As measured, unstrained SrO (rock-salt, Fm-3m) has an electronic permittivity of 3.45 and a refractive index of 1.856 (at 656 nm). DFT (r2SCAN) predicts that B1 SrO (-2.4% uniaxial strain along [111]) has a frequency of the lowest Γ-point optical mode (negative values denote imaginary frequencies) of 217.7 1/cm, a mean high-frequency relative permittivity of 3.525, a directionally averaged long-wavelength refractive index of 1.877 and a n_e − n_o of -0.011. DFT (r2SCAN) gives SnCSi (No. 44) (+2.4% biaxial strain in the (001) plane) (remark: without LO-TO splitting) a highest phonon wavenumber at q = 0 (without LO–TO splitting) of 581 1/cm. hybrid DFT (HSE06) gives PbCuSeTe (No. 26) (on the lattice of SnPbSeTe) a theoretical band gap of 0.0 eV. hybrid DFT (HSE06) gives Mg2CaBa (No. 123) (on the lattice of BaSrMg2) a theoretical band gap of 0.0 eV. DFT-PBEsol gives WSrF6 (No. 149) a frequency of the lowest Γ-point optical mode (negative values denote imaginary frequencies) of 52.36 1/cm. optB88-vdW predicts that GaAg2Ti3 (No. 123) has a density of states within about 0.2 eV of the Fermi energy of 1.113 states/eV per atom. When unstrained Nb3Ge (Pm-3n) is measured, the volume is 17.25 Å³/atom (diffraction). hybrid DFT (HSE06) gives A15 Nb3Ge (+0.75% uniaxial strain along [110]) a volume per atom of 17 A^3/atom. WC gives AuRb2Cs2I3 (No. 65) a heat of formation of -1.4 eV per atom. hybrid DFT (HSE06) gives Zn3PbSe3Te (No. 160) a theoretical E_g^dir of 1.158 eV and a hole effective mass m_h* harmonically averaged over directions of 0.323 m_e. DFT-PBEsol gives AlGa4InP6 (No. 156) (remark: doubtful) an ε_s of 12. DFT (r2SCAN) gives BiLu2SbO6 (No. 146) (-1% biaxial strain in the (0001) plane) a volume per atom of 16 A^3/atom. DFT-PBEsol gives CaSnSe2 (P4/mmm) a volume per atom of 26 A^3/atom. WC predicts that LuLaO3 (No. 187) has a hole effective mass m_h* harmonically averaged over directions of 1.697 m_e. DFT-PBEsol predicts that SnGe6Si (No. 156) (remark: without LO-TO splitting) has a highest phonon wavenumber at q = 0 (without LO–TO splitting) of 360 1/cm. DFT (r2SCAN) predicts that La2P (No. 141) has a heat of formation of -1.1 eV per atom. DFT (LDA) predicts that AlInGa2O6 (Cm) has an electron effective mass m* of 0.25 m_e. r2SCAN+D3(BJ) gives VYS4 (No. 2) (at 1 GPa) (remark: without LO-TO splitting) a highest phonon wavenumber at q = 0 (without LO–TO splitting) of 543 1/cm. hybrid DFT (HSE06) predicts that CuAg2SnSe4 (I-4) (remark: doubtful: it includes the strain energy of another functional's geometry) has a heat of formation of -0.3 eV per atom. In the lab, unstrained Ag (Fm-3m) shows a plasma energy of 9.2 eV (Drude plasma energy), a plasma energy of 9.12 eV (Drude model) and a plasma energy of 8.9 eV (Drude fit to optical data). SCAN+rVV10 predicts that fcc Ag (+3% biaxial strain in the (111) plane, other dimensions held) has a density of states within about 0.2 eV of the Fermi energy of 0.269 states/eV per atom, an average Fermi velocity of 14.41 10⁵ m/s, a ħω_p (directional average) of 9.072 eV, an in-plane Drude plasma frequency of 9.035 eV, a c-axis unscreened plasma energy of 9.147 eV and a bulk resistivity × MFP, directional mean of 8.820 10⁻¹⁶ Ω m². PET-OMat-S (machine-learned potential) predicts that MoRbTeO6 (No. 149) (+0.5% uniaxial strain along [0001]) has a volume per atom of 18 A^3/atom. hybrid DFT (HSE06) gives Al2RhRu2Ti (No. 65) a heat of formation of -1.1 eV per atom. PBEsol+D3(BJ) predicts that Ga2RbKF6 (No. 1) has an electron effective mass m* of 0.97 m_e. DFT (r2SCAN) gives Sn4Se5S3 (Cm) a volume per atom of 26 A^3/atom. DFT-PBEsol gives CoRbF6 (No. 166) (on the lattice of RbIrF6) a density of states within about 0.2 eV of the Fermi energy of 0.929 states/eV per atom and a spin polarisation of the electronic states near the Fermi level of -100 %.